Simulation summary

Q: What does HSE06 hybrid DFT give for orthorhombic RbNaCoMnSe₃ (P2₁2₁2₁)?
A: The max. atomic moment is 4.30 μB, the saturation magnetic polarisation Js is 0.00 T and the energy gain of the FM state over the most stable alternative spin configuration is -104 meV per magnetic atom.

Task: estimate the r²SCAN+U result for triclinic BaFe₂(PO₄)₂ (P1).
Answer: max. atomic moment 3.47 μB, saturation magnetic polarisation Js 0.00 T and energy gain of the FM state over the most stable alternative spin configuration -8 meV per magnetic atom
As measured, BaFe2(PO4)2 (R-3) has an ordered moment of 5 μB (for Fe, powder neutron diffraction).

Task: estimate the r²SCAN+rVV10 result for tetragonal KMnAs (P4/nmm).
Answer: shear modulus of elasticity 21 GPa and tensile modulus 53 GPa

Task: estimate the r2SCAN meta-GGA result for monoclinic NbGe₅ (P2/c).
Answer: theoretical VBM–CBM gap 0.00 eV